First-principles data

- Al9Co3Y2 (Cmcm): DFT-r2SCAN (remark: metallic, and in good metals electrons carry most of the heat) Pugh's ratio B/G 1.42, longitudinal wave velocity 7.14 km s⁻¹, sound velocity v_T (shear mode) 4.30 km s⁻¹, average speed of sound 4.76 km s⁻¹, characteristic Debye temperature Θ 568 K, minimal lattice thermal conductivity (k_min) 1.4 W/mK
- Ir4Mg (I4/m): DFT-r2SCAN (remark: metallic, and in good metals electrons carry most of the heat) Pugh's ratio B/G 1.72, longitudinal wave velocity 5.09 km s⁻¹, sound velocity v_T (shear mode) 2.91 km s⁻¹, average speed of sound 3.24 km s⁻¹, characteristic Debye temperature Θ 396 K, minimal lattice thermal conductivity (k_min) 1.0 W/mK
- VPt7 (I4/mmm): DFT-r2SCAN (remark: metallic, and in good metals electrons carry most of the heat) Pugh's ratio B/G 3.00, longitudinal wave velocity 4.38 km s⁻¹, sound velocity v_T (shear mode) 2.10 km s⁻¹, average speed of sound 2.36 km s⁻¹, characteristic Debye temperature Θ 285 K, minimal lattice thermal conductivity (k_min) 0.78 W/mK
- Mn3Co5O16 (Cm): r2SCAN+U Pugh's ratio B/G 1.78, longitudinal wave velocity 7.29 km s⁻¹, sound velocity v_T (shear mode) 4.13 km s⁻¹, average speed of sound 4.59 km s⁻¹, characteristic Debye temperature Θ 643 K, minimal lattice thermal conductivity (k_min) 1.9 W/mK
- HfC2N4 (Pbcn): DFT-r2SCAN Pugh's ratio B/G 2.87, longitudinal wave velocity 4.70 km s⁻¹, sound velocity v_T (shear mode) 2.29 km s⁻¹, average speed of sound 2.58 km s⁻¹, characteristic Debye temperature Θ 303 K, minimal lattice thermal conductivity (k_min) 0.81 W/mK
- Sn4OS3 (Pmn21): r2SCAN+rVV10 Pugh's ratio B/G 1.83, longitudinal wave velocity 3.00 km s⁻¹, sound velocity v_T (shear mode) 1.69 km s⁻¹, average speed of sound 1.88 km s⁻¹, characteristic Debye temperature Θ 191 K, minimal lattice thermal conductivity (k_min) 0.42 W/mK
- AuSb2 (P-3m1): r2SCAN+rVV10 (remark: metallic, and in good metals electrons carry most of the heat) Pugh's ratio B/G 3.04, longitudinal wave velocity 3.29 km s⁻¹, sound velocity v_T (shear mode) 1.57 km s⁻¹, average speed of sound 1.77 km s⁻¹, characteristic Debye temperature Θ 181 K, minimal lattice thermal conductivity (k_min) 0.42 W/mK [expt.: AuSb2 (Pa-3): Debye temperature = 152 K (from 197Au recoil-free fraction, Mössbauer recoil-free fraction)]
- InZn3Sr2Ge4 (P-4m2): DFT-r2SCAN (remark: metallic, and in good metals electrons carry most of the heat) Pugh's ratio B/G 2.19, longitudinal wave velocity 4.03 km s⁻¹, sound velocity v_T (shear mode) 2.15 km s⁻¹, average speed of sound 2.40 km s⁻¹, characteristic Debye temperature Θ 257 K, minimal lattice thermal conductivity (k_min) 0.60 W/mK
- K2CaYbBi2 (P-4m2): r2SCAN+rVV10 Pugh's ratio B/G 1.93, longitudinal wave velocity 2.56 km s⁻¹, sound velocity v_T (shear mode) 1.42 km s⁻¹, average speed of sound 1.58 km s⁻¹, characteristic Debye temperature Θ 138 K, minimal lattice thermal conductivity (k_min) 0.26 W/mK
- SbCl2F5 (P-1): r2SCAN+rVV10 Pugh's ratio B/G 1.96, longitudinal wave velocity 3.06 km s⁻¹, sound velocity v_T (shear mode) 1.69 km s⁻¹, average speed of sound 1.88 km s⁻¹, characteristic Debye temperature Θ 208 K, minimal lattice thermal conductivity (k_min) 0.49 W/mK
- Co4DyB (P6/mmm): DFT-r2SCAN (remark: metallic, and in good metals electrons carry most of the heat) Pugh's ratio B/G 2.17, longitudinal wave velocity 5.43 km s⁻¹, sound velocity v_T (shear mode) 2.90 km s⁻¹, average speed of sound 3.24 km s⁻¹, characteristic Debye temperature Θ 419 K, minimal lattice thermal conductivity (k_min) 1.2 W/mK
- Al2O3 (C2/c): DFT-r2SCAN Pugh's ratio B/G 1.75, longitudinal wave velocity 10.2 km s⁻¹, sound velocity v_T (shear mode) 5.78 km s⁻¹, average speed of sound 6.43 km s⁻¹, characteristic Debye temperature Θ 914 K, minimal lattice thermal conductivity (k_min) 2.8 W/mK [expt.: Al2O3 (R-3c): longitudinal speed of sound = 10.88 km/s (295 K, Voigt-Reuss-Hill average of measured elastic constants), transverse speed of sound = 6.35 km/s (Voigt-Reuss-Hill average of measured elastic constants); Al2O3 (phase not stated): Debye temperature = 923 K]
- Ba2MgAu3Zn4 (P-4m2): DFT-r2SCAN (remark: metallic, and in good metals electrons carry most of the heat) Pugh's ratio B/G 3.46, longitudinal wave velocity 3.05 km s⁻¹, sound velocity v_T (shear mode) 1.39 km s⁻¹, average speed of sound 1.57 km s⁻¹, characteristic Debye temperature Θ 164 K, minimal lattice thermal conductivity (k_min) 0.40 W/mK
- AgGe2As3 (Cc): DFT-r2SCAN (remark: metallic, and in good metals electrons carry most of the heat) Pugh's ratio B/G 2.22, longitudinal wave velocity 4.30 km s⁻¹, sound velocity v_T (shear mode) 2.28 km s⁻¹, average speed of sound 2.55 km s⁻¹, characteristic Debye temperature Θ 263 K, minimal lattice thermal conductivity (k_min) 0.59 W/mK
- Pb6Se5 (C2/m): r2SCAN+rVV10 (remark: metallic, and in good metals electrons carry most of the heat) Pugh's ratio B/G 2.39, longitudinal wave velocity 2.80 km s⁻¹, sound velocity v_T (shear mode) 1.45 km s⁻¹, average speed of sound 1.63 km s⁻¹, characteristic Debye temperature Θ 156 K, minimal lattice thermal conductivity (k_min) 0.33 W/mK
- SnNi2P (Pnma): DFT-r2SCAN (remark: metallic, and in good metals electrons carry most of the heat) Pugh's ratio B/G 2.30, longitudinal wave velocity 5.37 km s⁻¹, sound velocity v_T (shear mode) 2.82 km s⁻¹, average speed of sound 3.15 km s⁻¹, characteristic Debye temperature Θ 385 K, minimal lattice thermal conductivity (k_min) 1.0 W/mK
- KO3 (I4/mcm): DFT-r2SCAN Pugh's ratio B/G 2.05, longitudinal wave velocity 4.08 km s⁻¹, sound velocity v_T (shear mode) 2.22 km s⁻¹, average speed of sound 2.48 km s⁻¹, characteristic Debye temperature Θ 290 K, minimal lattice thermal conductivity (k_min) 0.74 W/mK
- InGe6Te8 (R-3): r2SCAN+rVV10 (remark: metallic, and in good metals electrons carry most of the heat) Pugh's ratio B/G 2.52, longitudinal wave velocity 2.52 km s⁻¹, sound velocity v_T (shear mode) 1.29 km s⁻¹, average speed of sound 1.44 km s⁻¹, characteristic Debye temperature Θ 137 K, minimal lattice thermal conductivity (k_min) 0.29 W/mK
- LaKO2 (R-3m): DFT-r2SCAN Pugh's ratio B/G 1.85, longitudinal wave velocity 5.11 km s⁻¹, sound velocity v_T (shear mode) 2.87 km s⁻¹, average speed of sound 3.19 km s⁻¹, characteristic Debye temperature Θ 358 K, minimal lattice thermal conductivity (k_min) 0.86 W/mK
- InRh2NiC (P4/mmm): DFT-r2SCAN (remark: metallic, and in good metals electrons carry most of the heat) Pugh's ratio B/G 3.51, longitudinal wave velocity 5.53 km s⁻¹, sound velocity v_T (shear mode) 2.51 km s⁻¹, average speed of sound 2.83 km s⁻¹, characteristic Debye temperature Θ 360 K, minimal lattice thermal conductivity (k_min) 1.1 W/mK
- CuIr2Sr2 (Immm): DFT-r2SCAN (remark: metallic, and in good metals electrons carry most of the heat) Pugh's ratio B/G 2.30, longitudinal wave velocity 3.89 km s⁻¹, sound velocity v_T (shear mode) 2.04 km s⁻¹, average speed of sound 2.28 km s⁻¹, characteristic Debye temperature Θ 241 K, minimal lattice thermal conductivity (k_min) 0.56 W/mK
- α-Zn2BaP2: DFT-r2SCAN Pugh's ratio B/G 1.61, longitudinal wave velocity 4.88 km s⁻¹, sound velocity v_T (shear mode) 2.85 km s⁻¹, average speed of sound 3.16 km s⁻¹, characteristic Debye temperature Θ 340 K, minimal lattice thermal conductivity (k_min) 0.77 W/mK
- Au3RbSe2 (P-3m1): r2SCAN+rVV10 Pugh's ratio B/G 2.41, longitudinal wave velocity 1.98 km s⁻¹, sound velocity v_T (shear mode) 1.02 km s⁻¹, average speed of sound 1.15 km s⁻¹, characteristic Debye temperature Θ 113 K, minimal lattice thermal conductivity (k_min) 0.24 W/mK
- WCr2MnO8 (Cmmm): r2SCAN+U Pugh's ratio B/G 1.97, longitudinal wave velocity 7.74 km s⁻¹, sound velocity v_T (shear mode) 4.26 km s⁻¹, average speed of sound 4.74 km s⁻¹, characteristic Debye temperature Θ 653 K, minimal lattice thermal conductivity (k_min) 1.9 W/mK
- Sc2Ag2Sr3O5S2 (I4/mmm): DFT-r2SCAN Pugh's ratio B/G 1.92, longitudinal wave velocity 5.53 km s⁻¹, sound velocity v_T (shear mode) 3.07 km s⁻¹, average speed of sound 3.42 km s⁻¹, characteristic Debye temperature Θ 400 K, minimal lattice thermal conductivity (k_min) 1.0 W/mK
- ordered ZnSe0.5S0.5 (P-4m2): DFT-r2SCAN Pugh's ratio B/G 2.19, longitudinal wave velocity 4.92 km s⁻¹, sound velocity v_T (shear mode) 2.62 km s⁻¹, average speed of sound 2.93 km s⁻¹, characteristic Debye temperature Θ 316 K, minimal lattice thermal conductivity (k_min) 0.74 W/mK
- Ca2SiO4 (P2_1/m): DFT-r2SCAN Pugh's ratio B/G 2.53, longitudinal wave velocity 6.24 km s⁻¹, sound velocity v_T (shear mode) 3.17 km s⁻¹, average speed of sound 3.56 km s⁻¹, characteristic Debye temperature Θ 451 K, minimal lattice thermal conductivity (k_min) 1.3 W/mK
- VNaCs2Cl6 (Fm-3m): r2SCAN+U+rVV10 Pugh's ratio B/G 1.67, longitudinal wave velocity 3.80 km s⁻¹, sound velocity v_T (shear mode) 2.19 km s⁻¹, average speed of sound 2.43 km s⁻¹, characteristic Debye temperature Θ 241 K, minimal lattice thermal conductivity (k_min) 0.51 W/mK
- Mn3Cr4 (I4/mmm): DFT-r2SCAN (remark: metallic, and in good metals electrons carry most of the heat) Pugh's ratio B/G 1.14, longitudinal wave velocity 5.64 km s⁻¹, sound velocity v_T (shear mode) 3.59 km s⁻¹, average speed of sound 3.95 km s⁻¹, characteristic Debye temperature Θ 487 K, minimal lattice thermal conductivity (k_min) 1.2 W/mK
- ErCoGa (Pnma): DFT-r2SCAN (remark: metallic, and in good metals electrons carry most of the heat) Pugh's ratio B/G 1.76, longitudinal wave velocity 4.00 km s⁻¹, sound velocity v_T (shear mode) 2.27 km s⁻¹, average speed of sound 2.53 km s⁻¹, characteristic Debye temperature Θ 290 K, minimal lattice thermal conductivity (k_min) 0.71 W/mK
- CuGe2As3 (Imm2): DFT-r2SCAN (remark: metallic, and in good metals electrons carry most of the heat) Pugh's ratio B/G 1.72, longitudinal wave velocity 4.84 km s⁻¹, sound velocity v_T (shear mode) 2.77 km s⁻¹, average speed of sound 3.07 km s⁻¹, characteristic Debye temperature Θ 327 K, minimal lattice thermal conductivity (k_min) 0.73 W/mK
- Y6Si2SbSe3 (C2/m): r2SCAN+rVV10 (remark: metallic, and in good metals electrons carry most of the heat) Pugh's ratio B/G 1.51, longitudinal wave velocity 5.15 km s⁻¹, sound velocity v_T (shear mode) 3.06 km s⁻¹, average speed of sound 3.39 km s⁻¹, characteristic Debye temperature Θ 343 K, minimal lattice thermal conductivity (k_min) 0.73 W/mK